[DFT (PBEsol)] Hf2AlSi2 (No. 71), under biaxial strain of -1.6% in the (010) plane: volume per atom = 16 Å³ per atom
[DFT (r2SCAN)] LaNbO4 (No. 216) (remark: without LO-TO splitting): maximum zone-center phonon frequency (no LO-TO splitting) = 928 cm⁻¹ [measured: LaNbO4 (C2/c): highest zone-centre phonon = 803 cm⁻¹ (at room temperature, by Raman spectroscopy, on a polycrystal)]
[DFT (r2SCAN)] Ti4PAsBiSb (No. 10): electronic DOS in a window of about ±0.2 eV centered on the Fermi energy = 0.644 states/eV per atom
[PET-OMat-S (machine-learned potential)] MgNi3Ag2 (No. 164): formation energy per atom = 0.1 eV atom⁻¹
[N12-SX] CsRbV2N4 (No. 216): highest Γ-point phonon frequency of the simulation cell = 1099 cm⁻¹
[r²SCAN+D3(BJ)] Ga2GeS (No. 122): formation energy per atom = -0.4 eV atom⁻¹
[PBEsol on HSE06 bands + spin-orbit coupling] AlBN2 (No. 156), shear strain of +4.5% between the [11-20] and [1-100] directions: electron mobility averaged over all directions at 300 K = 107.8 cm²/(V s)
[PET-OMat-S (machine-learned potential)] BeHg3S4 (No. 215): bulk modulus K = 57 GPa
[hybrid DFT (HSE06)] In2AsSb (I-42d): calculated energy band gap = 0.3 eV [measured: InAs0.50Sb0.50 (alloy, zinc blende, F-43m): band gap = 0.11 eV (film, 5 K, magneto-infrared transmission)]
[DFT (PBEsol)] CsGeH3 (R3m): Debye temperature from elastic constants = 166.7 K
[DFT (LDA)] Mg3BeTe4 (No. 215): static k value = 8
[MACE-MPA-0+D3(BJ) (machine-learned potential)] Tl3Ga3SeS2Te3 (No. 1): modulus of rigidity (Hill average) = 14.70 GPa, VRH Young's modulus = 37.55 GPa, Poisson's ratio (Voigt–Reuss–Hill average) = 0.277